Computed values

Pd8 Pt1 (space group I4/mmm) | DFT-HSE06 | density of states within about 0.2 eV of the Fermi energy 1.374 states/eV per atom
beta-cristobalite SiO$_2$ (space group I$\bar{4}$2d) | MACE-MPA-0 (machine-learned potential) | mean atomic volume 16 Å^3/atom [experiment: SiO2 (P3121): volume = 12.58 Å³/atom (diffraction)]